First-principles data

| Crystal | Symmetry | Theory | Result | observed |
|---|---|---|---|---|
| Rb3TlRu2O8 | #164 | DFT (r2SCAN) | largest spin moment within a sphere 0.79 μB | - |
| MnPd5In2 | #69 | DFT (r2SCAN) | largest spin moment within a sphere 4.29 μB | - |
| CsMgFe2I8 | #1 | r²SCAN+U+rVV10 | largest spin moment within a sphere 3.81 μB | - |
| WCrCo2 | P4/mmm | DFT (r2SCAN) | largest spin moment within a sphere 1.46 μB; best other order less best altermagnet -4.8 meV per magnetic atom | - |
| CsMnGaF6 | #74 | r²SCAN+U | largest spin moment within a sphere 4.22 μB; mean spin splitting in the top 1 eV of filled states 0.011 eV; mean spin splitting in the bottom 1 eV of empty states 0.007 eV; best other order less best altermagnet 0.2 meV per magnetic atom | - |
| Cu2NiSbS4 | #121 | DFT (r2SCAN) | largest spin moment within a sphere 0.87 μB | - |
| Sr2Fe2OS2F2 | I4/mmm | DFT (r2SCAN) | largest spin moment within a sphere 3.21 μB; best other order less best altermagnet -51 meV per magnetic atom | ordered moment 3.3 μB (for Fe, give or take 0.1, taking the structure to be a non-collinear two-k one, at 12 to 20 K, by neutron diffraction, on a powder) |
| SnNb(PO4)2 | C2/m | DFT (r2SCAN) | largest spin moment within a sphere 0.45 μB | - |
| Mg2CrB6 | #55 | DFT (r2SCAN) | largest spin moment within a sphere 2.11 μB; best other order less best altermagnet -120 meV per magnetic atom | - |
| CoRh2Se2 | #72 | DFT (r2SCAN) | largest spin moment within a sphere 1.17 μB | - |
| Ag2TcI6 | #148 | r²SCAN+rVV10 | largest spin moment within a sphere 2.24 μB | - |
| 12H-Na2Ba6Cr2Ru2O17 | - | DFT (r2SCAN) | largest spin moment within a sphere 1.39 μB; best other order less best altermagnet -23 meV per magnetic atom | - |